When CsMo3S3 (P63/m) is calculated with r²SCAN+rVV10, the volume is 23 Å³/atom.

When Ti2B2Sb (P-6m2) is calculated with GGA-PBE, the volume is 13 Å³/atom.

We ran r²SCAN+D4 on SBr2 (P-1) and found that its volume is 32 Å³/atom.

We ran r2SCAN meta-GGA on LiBiSe2 (P-3m1) and found that its volume is 25 Å³/atom.

When Cs2V2HBr5 (Ama2) is calculated with r2SCAN meta-GGA, the volume is 31 Å³/atom.

When Re3Hf3B2As (P-6) is calculated with r2SCAN meta-GGA, the volume is 14 Å³/atom.

We ran r²SCAN+U on NiLi2RbF6 (P-1) and found that its volume is 13 Å³/atom.

We ran r2SCAN meta-GGA on MoRu2B (Cmcm) and found that its volume is 12 Å³/atom.

We ran GGA-PBE on Lu2IrPt (Fm-3m) and found that its volume is 20 Å³/atom.

When hexagonal CrH (P63/mmc) (non-spin-polarized) is calculated with r2SCAN meta-GGA, the volume is 7 Å³/atom.

We ran r²SCAN+U+rVV10 on WMnRbBr6 (Pmma) and found that its volume is 35 Å³/atom.

Measurements on PbTh (I41/amd) find a volume of 29.15 Å³/atom (diffraction). When PbTh (P213) is calculated with r2SCAN meta-GGA, the volume is 32 Å³/atom.

When LaCs3F6 (Fm-3m) is calculated with GGA-PBE, the volume is 28 Å³/atom.

In the lab, Hg2P2Se6 (C2/c) shows a volume of 25.06 Å³/atom (diffraction). When Hg2P2Se6 (C2/c) is calculated with r2SCAN meta-GGA, the volume is 28 Å³/atom.

In experiments on VRbCl3 (P63/mmc), the volume is 25.77 Å³/atom (diffraction). When VRbCl3 (P63/mmc) is calculated with GGA-PBE, the volume is 27 Å³/atom.

When VRh4Pt4 (I4/mmm) is calculated with r2SCAN meta-GGA, the volume is 14 Å³/atom.

We ran r2SCAN meta-GGA on Cu5Sc3Lu2Ge5 (R3m) and found that its volume is 17 Å³/atom.

When SnCuY (P63mc) is calculated with r2SCAN meta-GGA, the volume is 22 Å³/atom.

We ran r2SCAN meta-GGA on Ga2InLa2 (Pmmm) and found that its volume is 27 Å³/atom.

We ran r²SCAN+rVV10 on Sn2BiSe2I3 (C2/m) and found that its volume is 34 Å³/atom.

In experiments on BiCsF6 (R-3), the volume is 18.78 Å³/atom (diffraction). We ran HSE06 hybrid DFT on BiCsF6 (R-3) and found that its volume is 21 Å³/atom.

When FeTl3F5 (Cmcm) is calculated with r²SCAN+U, the volume is 20 Å³/atom.

When NiYbSi (Pnma) is calculated with r2SCAN meta-GGA, the volume is 16 Å³/atom.

We ran r2SCAN meta-GGA on Rb2NaIrO5 (Fmm2) and found that its volume is 18 Å³/atom.